First-principles data

We ran GGA-PBE on Sc$_4$SnS$_3$ (scandium tin sulfide) in P$\bar{6}$m2 and found that its volume is 19.4 Å³ per atom.
When AuCrS2 in R-3m is calculated with r²SCAN, the shear modulus is 32 GPa and the Young's modulus is 86 GPa.
When Sr7Ca5Cd4 in P4mm is calculated with r²SCAN, the volume is 40.6 Å³ per atom.
When MnV$_2$O$_7$ (manganese vanadium oxide) in C2 (temperature: 800) is calculated with PET-OMat, the mean linear thermal expansion from 300 K to 800 K in dynamics under a universal potential is 7.2 10⁻⁶/K and the largest less least expansion among the cell's axes, from 300 K to 800 K, in dynamics under a universal potential is 6.0 10⁻⁶/K.
When Cs2Te3 in Cmc21 is calculated with r²SCAN, the volume is 47.0 Å³ per atom.
When AsFSr$_2$ in Pmmn is calculated with r²SCAN, the density is 3.91 g/cm³, the energy above competing phases is 171 meV/atom and the cohesive energy is 4.10 eV/atom.
We ran r²SCAN on BaNi$_2$F$_6$ (barium nickel fluoride) in Fm$\bar{3}$m and found that its theoretical least direct gap is 3.28 eV.
When Li2MoNF5 in P-1 is calculated with r²SCAN, the volume is 13.4 Å³ per atom.
As measured, AgF2 (alpha-AgF2, Pbca) has a band gap of 2.2 eV (ceramic, spectroscopic ellipsometry). We ran r²SCAN on AgF2 in C2/c and found that its theoretical band gap is 0.34 eV.
When Ca$_5$Rh$_9$Si$_4$ (calcium rhodium silicide) in P$\bar{6}$m2 is calculated with r²SCAN, the volume is 16.8 Å³ per atom.
We ran HSE on NaMnS$_2$ (sodium manganese sulfide) in I$\bar{4}$2d and found that its theoretical band gap is 0.99 eV.
We ran GGA-PBE on intermetallic Pd$_2$In in Pnma and found that its density is 10.65 g/cm³, its energy above competing phases is -8 meV/atom, its cohesive energy is 3.75 eV/atom and its states at Fermi level is 0.43 per eV per atom.
We ran r2SCAN+rVV10 on KNa$_3$O$_5$Te in C2/m and found that its magnetic moment is 0.00 μB per atom.
When ZrSe$_3$ (zirconium selenide) in P2$_1$/m is calculated with r2SCAN+D3, the formation energy is -1.25 eV per atom.
When MgB$_4$ (magnesium boride) in Pnma is calculated with GGA-PBE, the bulk modulus is 159 GPa.
When CsBi$_2$F$_7$ (cesium bismuth fluoride) in Cc (ISPIN = 1) is calculated with r²SCAN, the volume is 18.0 Å³ per atom.